Calculated properties

According to MACE-MPA-0 (machine-learned potential), C4MoSi3 (#42) (Amm2 ordering) has a K_0 of 165 GPa.
According to PET-OMat-S (machine-learned potential), BiLu2Sb (#166) has a K_0 of 55 GPa.
At the r2SCAN level, Y6Ga2N (Fm-3m) shows a K_0 of 65 GPa.
At the PET-OMat-S (machine-learned potential) level, SnSe (P-6m2) shows a K_0 of 42 GPa. In the lab, SnSe (alpha-SnSe, GeS type, orthorhombic Pnma) shows a bulk modulus of 31.1 GPa (synchrotron powder XRD in DAC).
At the PET-OMat-S (machine-learned potential) level, As2PtRb4 (#166) shows a K_0 of 14 GPa.
At the r2SCAN level, InAlPBi (P3m1) shows a K_0 of 54 GPa.
According to PBEsol, CoNi2Ta (#123) has a K_0 of 255 GPa.
At the SevenNet-0 (machine-learned potential) level, NbRu2CoAl2 (Pmma) shows a K_0 of 219 GPa.
At the optB88-vdW level, As4Ba3Bi (#71) shows a K_0 of 38 GPa.
At the HSE06 level, Ta2Re (I4/mmm) shows a K_0 of 269 GPa.
According to PBEsol, Fe2TiZn (#123) (remark: doubtful) has a K_0 of 152 GPa.
At the GFN1-xTB (tight binding) level, MoNbSe6W (#156) (remark: doubtful: it relaxed to a cell whose proportions differ from the given one's by over 8%) shows a K_0 of 55 GPa.
According to PET-OMat-S (machine-learned potential), Ge2Ir2Y (#129) has a K_0 of 159 GPa.
According to Stillinger-Weber (force field), HgTe6Zn5 (#1) (remark: doubtful: it relaxed to a cell whose proportions differ from the given one's by over 8%) has a K_0 of 83 GPa.
According to PET-OMat-S (machine-learned potential), Co2Pt2NiAl (C2/m) has a K_0 of 190 GPa.
At the MACE-MPA-0 (machine-learned potential) level, AlIn2Mn5 (#139) (remark: doubtful: it relaxed to a cell whose proportions differ from the given one's by over 8%) shows a K_0 of 103 GPa.